Computed values

Task: estimate the PBEsol result for YScIn2N4 (R3m, #160).
Answer: Θ_D (elastic) 561.4 K

Task: estimate the r²SCAN result for TaNbSi (P3m1, #156).
Answer: Θ_D (elastic) 268.0 K

Q: What does PBEsol give for SiSn (P-6m2, #187) ((0001) in-plane biaxial strain of +2.25%)?
A: The Θ_D (elastic) is 305.6 K.

Task: estimate the PBEsol result for Ru2Rh (P-3m1, #164).
Answer: Θ_D (elastic) 559.2 K

Q: What does PBEsol give for InAl2N3 (P3m1, #156)?
A: The Θ_D (elastic) is 606.8 K.

Q: What does PET-MAD-S 1.6 (machine-learned potential) give for Sc4CuAu3 (Im-3m, #229)?
A: The Θ_D (elastic) is 262.3 K.

Q: What does r²SCAN give for CsBi (P4/mmm)?
A: The Θ_D (elastic) is 156.1 K.

Q: What does PBEsol give for Rb2ClF (P4/mmm)?
A: The Θ_D (elastic) is 192.4 K.

Task: estimate the r²SCAN result for chalcopyrite GaAlAs2 (I-42d, #122).
Answer: Θ_D (elastic) 372.6 K

Q: What does PBEsol give for Zn2SO (P-4m2, #115)?
A: The Θ_D (elastic) is 361.3 K.

Task: estimate the LDA result for ScGa2AlN4 (Cmmm, #65).
Answer: Θ_D (elastic) 814.4 K

Q: What does PBEsol give for K4HI3 (Pm-3m, #221)?
A: The Θ_D (elastic) is 148.0 K.

Q: What does PBEsol give for NbIrCo2 (P4/mmm, #123)?
A: The Θ_D (elastic) is 494.8 K.

Task: estimate the PBEsol result for TiRuNiAl (P4mm, #99).
Answer: Θ_D (elastic) 509.9 K

Q: What does PBEsol give for HfSnS4 (I-4, #82)?
A: The Θ_D (elastic) is 138.1 K.

Task: estimate the PBEsol result for 4H-C.
Answer: Θ_D (elastic) 2234 K
In the lab, C (Fd-3m) shows a Debye temperature of 2250 K (compiled low-temperature limit).

Task: estimate the PBEsol result for BaAlSi (P-6m2).
Answer: Θ_D (elastic) 344.6 K

Q: What does r²SCAN give for AlIrAgCu (P3m1, #156)?
A: The Θ_D (elastic) is 333.6 K.

Q: What does PBEsol give for AlBN2 (P3m1, #156)?
A: The Θ_D (elastic) is 1070 K.

Q: What does PET-OMAD-S (machine-learned potential) give for AgTaO3 (R-3c)?
A: The Θ_D (elastic) is 407.4 K.

Q: What does LDA give for In2BP2As (I-4m2, #119)?
A: The Θ_D (elastic) is 317.3 K.

Task: estimate the r²SCAN result for HfNbN2 (P-6m2, #187).
Answer: Θ_D (elastic) 585.5 K

Q: What does LDA give for TaHfC2 (P4/mmm, #123) (at the lattice parameters of TaNbC2)?
A: The Θ_D (elastic) is 624.9 K.

Task: estimate the PBEsol result for hcp Mg.
Answer: Θ_D (elastic) 390.3 K
Experiment gives it a Debye temperature of 400 K (compiled low-temperature limit).

Task: estimate the PBEsol result for wurtzite BP (P6_3mc, #186) (at p = 8 GPa).
Answer: Θ_D (elastic) 1091 K
Experimentally, BP (F-43m) at ambient pressure has a Debye temperature of 985 K.

Q: What does r²SCAN give for HfNbGe2 (P4/mmm, #123)?
A: The Θ_D (elastic) is 323.2 K.

Task: estimate the PBEsol result for Li4ICl3 (Pm-3m, #221).
Answer: Θ_D (elastic) 320.9 K

Q: What does PBEsol give for In4P3As (R3m, #160)?
A: The Θ_D (elastic) is 278.5 K.

Task: estimate the PBEsol result for wurtzite ZnSe (P63mc).
Answer: Θ_D (elastic) 269.9 K
When ZnSe (zincblende, F-43m) is measured, the Debye temperature is 271 K (calorimetric, low-temperature limit).

Task: estimate the r²SCAN result for bcc V.
Answer: Θ_D (elastic) 304.1 K
As measured, it has a Debye temperature of 380 K (bcc, calorimetric).

Task: estimate the PBEsol result for AlB2-type TaB2 (P6/mmm) (at 3 GPa).
Answer: Θ_D (elastic) 669.0 K
When TaB2 (P6/mmm) at ambient pressure is measured, the Debye temperature is 545 K.

Q: What does PBEsol give for gamma TiAl?
A: The Θ_D (elastic) is 559.1 K.